{"formula": "SnSSe", "sg": "C2/m", "xc": "PBE+D3(BJ)", "hole effective mass (harmonic mean over directions) [mₑ]": 0.754}
{"formula": "LiBr", "sg": "Fm-3m", "case": "lattice fixed to that of LiCl", "xc": "DFT (PBE)", "calculated smallest valence-to-conduction band gap at the same k-point [eV]": 5.956, "expt.": "unstrained LiBr (rock salt, Fm-3m): band gap 7.6 eV (mostly low-temperature values)"}
{"formula": "InGa3Se2S2", "sg": "P3m1", "case": "at 3 GPa", "xc": "PBE+D3(BJ)", "mean atomic volume [Å3/atom]": 22.5}
{"formula": "Li2CdZnP2", "sg": "R3m", "case": "+2% biaxial strain in the (0001) plane", "xc": "DFT (PBE)", "calculated band gap [eV]": 0.93}
{"formula": "NbWSe4", "sg": "P-6m2", "xc": "rVV10", "electronic density of states near the Fermi level (within about 0.2 eV) [states/eV per atom]": 0.489}
{"formula": "Pb2SSe", "sg": "R-3m", "case": "-1.2% biaxial strain in the (10-10) plane", "xc": "DFT (PBE)", "strain-induced change in total energy [meV/atom]": 2.133, "⟨σ∥⟩ (tension positive) [GPa]": -1.010}
{"formula": "Al2SeS", "sg": "P63mc", "xc": "PBE+D3(BJ)", "E − E(P-3m1 ordering) [meV/atom]": 0.369}
{"formula": "Nb3W3Zn4", "sg": "Amm2", "case": "(010) biaxial strain, ε = -2.4%", "xc": "DFT (PBEsol)", "electronic density of states near the Fermi level (within about 0.2 eV) [states/eV per atom]": 0.413}
{"formula": "Ba2ZrTiO6", "sg": "P4/mmm", "case": "-1% uniaxial deformation along [001]", "xc": "optB88-vdW", "calculated band gap [eV]": 2.22, "expt.": "unstrained Ba2ZrTiO6 (alloy, Pm-3m): band gap 3.3 eV (diffuse reflectance)"}
{"formula": "Sn3S5Se", "sg": "P3m1", "case": "(0001) biaxial strain, ε = -2.25%", "xc": "PBE+D3(BJ)", "mean atomic volume [Å3/atom]": 22.4}
{"formula": "ordered CdTe0.5S0.5", "sg": "P-4m2", "xc": "r2SCAN meta-GGA", "mean atomic volume [Å3/atom]": 30.1}
{"formula": "In4Te5O", "sg": "Cm", "xc": "r2SCAN meta-GGA", "electron effective mass [mₑ]": 0.19}
{"formula": "Na3Cu5O4", "sg": "Cm", "xc": "DFT (PBEsol)", "electron effective mass [mₑ]": 1.05}
{"formula": "CoPtGeSi", "sg": "P21", "case": "-2.4% uniaxial deformation along [100]", "xc": "DFT (PBE)", "mean atomic volume [Å3/atom]": 13.8}
{"formula": "BaPbTi2O6", "sg": "I4mm", "case": "(110) biaxial strain, ε = -1%", "xc": "DFT (PBE)", "strain-induced change in total energy [meV/atom]": 1.151, "⟨σ∥⟩ (tension positive) [GPa]": -1.094}
{"formula": "PbRuO3", "sg": "Imma", "xc": "r2SCAN meta-GGA", "electronic density of states near the Fermi level (within about 0.4 eV) [states/eV per atom]": 0.352, "spin polarization P close to the Fermi level [%]": -62.87, "maximum site-projected spin moment [μ_B]": 1.087}